Computed values

| compound | space group | case | method | remark | result | lab value |
|---|---|---|---|---|---|---|
| RbZn2BO3Br2 | R32 | selenium substituting for bromine, substituted fraction x = 1/8 | LDA | doubtful: the run may have ended in a false, metastable or unconverged electronic or spin state | theoretical largest gap near E_F 2.650 eV; theoretical HOMO-LUMO energy gap ΔE_HL 0.000 eV | undoped RbZn2BO3Br2 (R32): optical gap 5.79 eV (UV absorption edge) |
| NdCoAsO | P4/nmm | - | v2-sregTM | - | density of states within about 0.2 eV of the Fermi energy 1.458 states/eV per atom; spin polarization near the Fermi level 87.52 %; largest single-site spin moment (m_max) 2.862 Bohr magnetons | ordered moment 1.39 μB (tetragonal ZrCuSiAs type, for Nd, 0.3 K, powder neutron diffraction) |